Formula & Symmetry & System & Method & Remark & Result & experimental value \\
\hline
Pb$_{2}$LaAl$_{3}$O$_{8}$ & Pn$\bar{3}$m, #224 & temperature: 300 & Boltzmann equation in PET-MAD, on a structure that the potential relaxed and DFT didn't & - & mean LTC at 300 K (phonon Boltzmann equation, machine-learned force field) 2.16 W m⁻¹ K⁻¹; largest principal value of the lattice thermal conductivity tensor at 300 K (machine learning interatomic potential, phonon BTE) 2.16 W m⁻¹ K⁻¹; min. principal κ$_{L}$ (300 K, BTE, MLIP) 2.16 W m⁻¹ K⁻¹; ratio of largest to smallest principal lattice thermal conductivity at 300 K from the phonon Boltzmann equation with a machine-learnt potential 1.00; MLIP-BTE average κ$_{lat}$ at 300 K with no isotope scattering 2.16 W m⁻¹ K⁻¹; mean ratio of phonon linewidth to phonon frequency at 300 K from the Boltzmann equation with MLIP force constants 3.40 % & - \\
Pd$_{6}$CeO$_{8}$ & No. 225 & temperature: 300, mass of: Ce, mass: 91.2 & Boltzmann equation in r2SCAN, with Ce's mass set to 91.2 & - & κ$_{l}$,avg (300 K, BTE, r2SCAN, mass of one element modified) 34.78 W m⁻¹ K⁻¹; largest eigenvalue of κ$_{lat}$ (r2SCAN, phonon BTE, T = 300 K, one element's mass altered) 34.78 W m⁻¹ K⁻¹; r2SCAN BTE phonon thermal conductivity κ$_{ph}$ in the direction of poorest heat conduction at 300 K, with one element assigned a different mass 34.78 W m⁻¹ K⁻¹; κ$_{L}$,max/κ$_{L}$,min at 300 K (r²SCAN, BTE, mass of one element modified) 1.00; κ$_{lat}$ (avg., isotopically pure, 300 K, r2SCAN-BTE, mass of one element modified) 39.11 W m⁻¹ K⁻¹; average phonon linewidth-to-frequency ratio at 300 K from the r2SCAN Boltzmann transport equation with the mass of one element modified 0.32 % & - \\
Cd$_{3}$Se$_{4}$ & P$\bar{4}$2$_{1}$m, #113 & - & r2SCAN+D4 & - & compression modulus 42 GPa & - \\
GeSbTe & P$\bar{3}$m1, #164 & - & r2SCAN+rVV10 & - & calculated bandgap 0.00 eV & - \\
Mg2PbN & Cmcm & - & r2SCAN, from the Fermi surface & - & average Drude plasma frequency 4.71 eV & - \\
TlInSe2 & R3m & temperature: 300, bands: hse06, doping: 19 & Boltzmann transport at a constant relaxation time (r2SCAN's bands fitted to HSE06's, with spin-orbit coupling) & - & p-type Seebeck coefficient S (10¹⁹ cm⁻³, 300 K, CRTA) 282 μV K⁻¹; hole inertial (conductivity) effective mass at 300 K for p = 10¹⁹ cm⁻³ 0.32 m0; Fermi surface complexity factor at a hole concentration of 10¹⁹ cm⁻³ and 300 K 4.6; power factor S²σ at optimal hole doping at 300 K for a relaxation time of 10 fs 9.6 μW/(cm K²); peak thermoelectric power factor (PF) for holes along the most favourable axis at 300 K with a constant relaxation time of 10 fs 22.1 μW/(cm K²); best-to-worst-axis S²σ ratio at 300 K, at the hole concentration that maximizes the best-axis S²σ 6.5 & - \\
TlLaSe2 & Fd-3m & temperature: 600, bands: hse06, carriers: holes, doping: 19 & AMSET without the carriers' screening of phonons (r2SCAN's bands fitted to HSE06's, with spin-orbit coupling) & - & p-type carrier mobility at 600 K computed with AMSET 13 cm² V⁻¹ s⁻¹; AMSET-calculated p-type mobility at 600 K along the axis with the second-highest mobility 13 cm² V⁻¹ s⁻¹; polar optical phonon (POP) fraction of intrinsic hole scattering at 600 K 99 %; inverse hole lifetime due to polar phonons in the impurity-free crystal at 600 K 301.4 per ps; hole mobility at p = 10¹⁹ cm⁻³ and 600 K (AMSET) 12 cm² V⁻¹ s⁻¹; σ (p = 10¹⁹ cm⁻³, 600 K, AMSET) 19 S/cm & - \\
Y$_{2}$AlGe$_{2}$ & Immm, #71 & - & r2SCAN meta-GGA & - & volumetric mass density 5.44 g/cm3; energy relative to competing phases 5 meV atom⁻¹; crystal binding energy relative to isolated atoms 4.74 eV atom⁻¹; total density of states (TDOS) at E$_{F}$ 0.50 per eV per atom & - \\
La$_{4}$Ga$_{6}$O$_{15}$ & Cm, #8 & - & r2SCAN meta-GGA & without LO-TO splitting & highest phonon wavenumber at q = 0 (without LO–TO splitting) 761 1/cm & - \\
Fe$_{3}$CoSi$_{4}$ (20$\bar{2}$1) surface & P3$_{1}$, #144 & - & r2SCAN meta-GGA & - & E$_{surf}$ 2.27 J m⁻² & - \\
MgZn$_{2}$As$_{2}$ & P$\bar{3}$m1, #164 & - & HSEsol & - & ε$_{∞}$ 12.15; minimum optical phonon frequency at q = 0 80 1/cm; maximum zone-center phonon frequency with LO-TO splitting 279 1/cm & - \\
Y$_{4}$Ni$_{3}$Zn & Pmm2, #25 & - & r2SCAN meta-GGA & - & formation energy from the elements -0.36 eV atom⁻¹ & - \\
PrRu4B4 & P42/n & - & r2SCAN meta-GGA & - & mean atomic volume 12.6 Å3/atom & - \\
α-SnO & P4/nmm & - & r2SCAN meta-GGA & - & shear modulus μ 25 GPa; Young's modulus E 62 GPa & - \\
CsIn(SeO$_{3}$)Br$_{2}$ & P$\bar{1}$, #2 & temperature: 300 & Boltzmann equation in r2SCAN & relaxed again to an a axis 8% shorter than its try's & average relative linewidth ⟨Γ/ω⟩ at 300 K from the r2SCAN phonon Boltzmann equation 8.01 % & - \\
TmGeO & P63mc & - & the free ion's multiplets & - & 300 K effective moment of the f-block ion in the free-ion limit 7.6 Bohr magnetons & - \\
C15 ZrFe$_{2}$ & - & - & r2SCAN meta-GGA & - & site magnetic moment (max.) 2.52 Bohr magnetons; μ$_{0M}$ 0.93 T; abs((N_↑ − N_↓)/(N_↑ + N_↓)) at E$_{F}$ 10 %; energy advantage of parallel spin alignment over the best alternative arrangement 152 meV per magnetic atom & ordered moment = 2.11 μB (single crystal, for Fe, 4.2 K, polarized and unpolarized neutron diffraction), saturation moment per atom = 1.04 μB (cubic Laves, polycrystal, 4.2 K, saturation magnetization) \\
LaRu$_{2}$As$_{2}$ & I4/mmm, #139 & - & anisotropic Eliashberg theory in r2SCAN & - & superconducting transition temperature from anisotropic Eliashberg theory with the r2SCAN functional 6.9 K & superconducting temperature = 7 K (the onset of the transition, by magnetic susceptibility, on a polycrystal) \\
WRe$_{3}$ & P6$_{3}$/mmc, #194 & - & r2SCAN meta-GGA & - & mean atomic volume 15.1 Å3/atom & - \\
Mn3Al6C2 & C2 & - & r2SCAN meta-GGA & - & formation energy from the elements -0.14 eV atom⁻¹ & - \\
Cs$_{2}$BrCl$_{5}$ & P2$_{1}$/m, #11 & - & r2SCAN meta-GGA & - & mean atomic volume 35.3 Å3/atom & - \\
MnGaSi & I4/mmm, #139 & - & r2SCAN meta-GGA & - & formation energy from the elements -0.11 eV atom⁻¹ & - \\
Cu3TiO4 & P2/m & - & r2SCAN+U & - & volumetric mass density 5.45 g/cm3; energy relative to competing phases 40 meV atom⁻¹ & - \\
GaAlGeSiAs$_{2}$ & P6$_{3}$mc, #186 & - & HSE06 hybrid DFT & - & HSE06 conduction-band complexity factor 14.5; smallest principal electron effective mass (HSE06) 0.30 m0; effective mass m* of electrons along the axis of largest mass from the HSE06 hybrid functional 0.66 m0; minimum vertical separation between the two lowest conduction bands near the CBM (HSE06) 0.00 eV; assured Fermi surface complexity factor for electrons from HSE06 14.5; assured conduction-band density of states effective mass at the HSE06 level 2.17 m0 & - \\
Ca$_{4}$YAsS$_{4}$ & Immm, #71 & - & r2SCAN+rVV10 & - & compression modulus 66 GPa & - \\
MnCo$_{5}$Ge$_{2}$ & P4/mmm, #123 & - & DFT (PBEsol) & - & ρ$_{el}$-ph (T = 300 K, lowest-resistivity direction) 10.53 μΩ-cm; mean current spin polarization ⟨P⟩ (e-ph scattering only) 92 %; magnitude of the mean spin polarization P of the phonon-limited conductivity 92 %; phonon-limited current spin polarization P, maximized over direction 94 % & - \\
GaSe$_{2}$ (130) surface & Pnnm, #58 & - & r2SCAN+rVV10 & - & work function 5.71 eV & - \\
SnGe & P6$_{3}$mc, #186 & - & HSE06 hybrid DFT & - & volumetric mass density 5.53 g/cm3; energy relative to competing phases 47 meV atom⁻¹ & - \\
Cs$_{2}$BaGeCl$_{6}$ & Cm, #8 & - & r2SCAN meta-GGA & - & compression modulus 15 GPa & - \\
Li$_{4}$MoO$_{5}$ & Cc, #9 & - & r2SCAN+U & - & shear modulus μ 63 GPa; Young's modulus E 148 GPa & - \\
Y2SnO2S2 & R-3m & - & r2SCAN meta-GGA & - & formation energy from the elements -2.58 eV atom⁻¹ & - \\
RbTaS2 & P63/mmc & - & r2SCAN+rVV10 & - & volumetric mass density 6.67 g/cm3; energy relative to competing phases 72 meV atom⁻¹; crystal binding energy relative to isolated atoms 5.14 eV atom⁻¹ & - \\